{"compound": "AgAuAl", "space_group": "R3m", "method": "GGA-PBEsol", "DOS near E_F (about ±0.2 eV) [states/eV per atom]": 0.273, "average Fermi velocity [10⁵ m/s]": 9.838}
{"compound": "T2-V5B2Si", "system": "uniaxially strained by -1% along [110]", "method": "r²SCAN", "average strain perpendicular to the loading direction [%]": 0.222}
{"compound": "MgB2SnO6", "space_group": "R-3", "method": "HSE06@PBE", "calculated smallest valence-to-conduction band gap at the same k-point [eV]": 5.885}
{"compound": "Zn4S3Se", "space_group": "P3m1", "system": "[0001], [1-100] shear strain component = +2.4%", "method": "HSE06@PBE", "calculated smallest valence-to-conduction band gap at the same k-point [eV]": 2.465}
{"compound": "Fe2Pt2PdNi", "space_group": "Cm", "system": "uniaxially strained by +3.6% along [100]", "method": "GGA-PBEsol", "DOS near E_F (about ±0.2 eV) [states/eV per atom]": 0.866, "spin polarization ratio near the Fermi energy [%]": -49.71, "maximum local spin moment [Bohr magnetons]": 2.959}
{"compound": "InGaAlP3", "space_group": "Cm", "system": "(100)-plane biaxial strain: +1.6%", "method": "rev-vdW-DF2", "effective mass of electrons [m₀]": 0.11}
{"compound": "Al2PSb", "space_group": "P-4m2", "system": "[110], [001] shear strain component = +2.4%", "method": "PET-OMAD-S (machine-learned potential)", "wavenumber of the lowest-lying optical phonon at the Brillouin zone centre (negative if imaginary) [cm^-1]": 92.42}
{"compound": "HfZrS3Se", "space_group": "P3m1", "method": "PBE+D3(BJ)", "calculated energy gap [eV]": 0.39}
{"compound": "fcc Co", "method": "revPBE", "c12 [GPa]": 155.6, "c44 [GPa]": 136.1, "maximum local spin moment [Bohr magnetons]": 1.772, "expt.": "C12 160 GPa (298 K), C44 92 GPa (298 K); Co (cubic close-packed (fcc), nanocrystalline, Fm-3m): ordered moment 1.8 μB (film, 21.6 nm, for Co, 300 K, SQUID magnetometry)"}
{"compound": "Ti2CoCuSn2", "space_group": "P3m1", "method": "GGA-PBE", "remark": "doubtful: the gap is so narrow that the bands may be crossed or inverted", "calculated smallest valence-to-conduction band gap at the same k-point [eV]": 0.289}
{"compound": "ilmenite-type LiNbO3", "method": "WC", "ΔH_f [eV atom⁻¹]": -2.68, "expt.": "LiNbO3 (R3c): formation enthalpy -1338 kJ/mol"}
{"compound": "TaSe2", "system": "sheet", "method": "GGA-PBE", "calculated energy gap [eV]": 0.00}